First-principles data

Task: estimate the HSE06 result for Na2HgGeTeSSe2 in P1.
Answer: atomic volume 27.7 A^3/atom

In experiments on BPO4 (I-4) at ambient pressure, the volume is 10.38 Å³/atom (diffraction).
Task: estimate the PBEsol result for cristobalite-type BPO₄ in No. 82 (under an applied pressure of 12 GPa).
Answer: atomic volume 9.0 A^3/atom

Q: What does B3PW91 give for YFI₂ in No. 194?
A: The computed smallest direct gap is 3.979 eV.

Q: What does r²SCAN-L give for YSc₄GaN₆ in No. 164?
A: The CBM effective mass is 0.32 m_e.

Task: estimate the MGGAC result for PbWF₆ in No. 148.
Answer: density of electronic states g(E) within roughly 0.2 eV on either side of the Fermi level 1.497 states/eV per atom

Q: What does HSE06 give for CdAlSbSe in No. 160 ((0001) biaxial strain, ε = -1%)?
A: The a is 4.308 angstrom, the c is 21.38 angstrom, the crystallographic density D_x is 4.931 g/cm³, the average distance from each atom to its closest neighbor is 2.548 angstrom, the min. Al–1NN distance is 2.430 angstrom and the longest Al bond length in the first coordination shell is 2.640 angstrom.

Task: estimate the LDA result for MgTiAu₂Si₂ in No. 187 (lattice parameters set to MgScAu₂Si₂ values).
Answer: computed E_g 0.00 eV

Q: What does PBEsol give for Sn₂SeTe in No. 25?
A: The atomic volume is 29.0 A^3/atom.

Task: estimate the r2SCAN result for Ca2YCu3 in P4/mmm (on the lattice of Ca2YZn3).
Answer: density of electronic states g(E) within roughly 0.2 eV on either side of the Fermi level 0.713 states/eV per atom, polarization-averaged intraband plasma energy 4.773 eV, basal-plane Drude plasma energy ħω_p 5.155 eV, directionally averaged resistivity–mean free path product 11.91 10⁻¹⁶ Ω m², product of resistivity and electron mean free path in the ab plane 10.82 10⁻¹⁶ Ω m² and ρ × λ parallel to the c axis 14.90 10⁻¹⁶ Ω m²

Q: What does rigid-ion Morse (force field) give for Sc₄TiO₈ in No. 12 ((010) biaxial strain, ε = -0.75%) (remark: doubtful: it relaxed to a cell whose proportions differ from the given one's by over 8%)?
A: The energy difference ΔE with respect to the unstrained lattice is 1.145 meV atom⁻¹ and the average of the two in-plane principal stresses (tension taken as positive) is -1.828 GPa.

Q: What does HSE06 give for Pt₃Hg₂ in No. 164?
A: The B_0 is 172 GPa.

Task: estimate the r²SCAN-L result for Cu2HfAs2 in P-3m1.
Answer: atomic volume 17.1 A^3/atom

Q: What does r2SCAN give for Ag₂HgSnS₄ in No. 121?
A: The ΔH_f is -0.32 eV atom⁻¹.

Q: What does PET-OMAD-S+D3(BJ) (machine-learned potential) give for AlBAs₂ in No. 115 ((001) biaxial strain, ε = -0.5%)?
A: The energy difference ΔE with respect to the unstrained lattice is 0.412 meV atom⁻¹ and the average of the two in-plane principal stresses (tension taken as positive) is -0.753 GPa.

When NbSi2 (P6422) is measured, the volume is 14.60 Å³/atom (diffraction).
Task: estimate the HSE06 result for C40 NbSi₂.
Answer: atomic volume 14.4 A^3/atom

Q: What does HSE06 give for Fr₄BiAsP₄ in No. 42?
A: The computed E_g is 0.96 eV.

Q: What does PBEsol give for InSbTeO6 in P312 (remark: doubtful)?
A: The static k value is 16.3.

Experimentally, unstrained Sr2RuH6 (Fm-3m) has a volume of 12.19 Å³/atom (diffraction).
Task: estimate the r²SCAN+D3(BJ)-ATM result for Sr₂RuH₆ in No. 225 ((001) biaxial strain, ε = +1%).
Answer: atomic volume 12.2 A^3/atom

Task: estimate the LDA result for FeGaPb in No. 216 (remark: not the ground state).
Answer: ΔH_f 0.29 eV atom⁻¹

Task: estimate the r2SCAN result for Hf₂SiGe in No. 38 (lattice parameters set to Ti₂SiGe values) (remark: doubtful).
Answer: mean Fermi velocity ⟨v_F⟩ 5.519 10⁵ m/s

Q: What does MACE-MPA-0+D3(BJ) (machine-learned potential) give for Y3Sc2InN6 in C2/m (+1.2% uniaxial strain along [010])?
A: The atomic volume is 13.2 A^3/atom.

Task: estimate the PBEsol result for Pd2Ga2Ge in P-3m1.
Answer: ΔH_f -0.44 eV atom⁻¹

Task: estimate the HSE06 result for MgBeZn2O4 in I-42m.
Answer: computed E_g 3.96 eV

Q: What does PET-OMAD-S (machine-learned potential) give for SrS₃ in No. 113?
A: The Hill shear modulus is 27.30 GPa, the Young's modulus E in the Hill approximation is 68.23 GPa, the C11 is 75.09 GPa, the C12 is 46.40 GPa, the C13 is 21.99 GPa and the C33 is 79.66 GPa.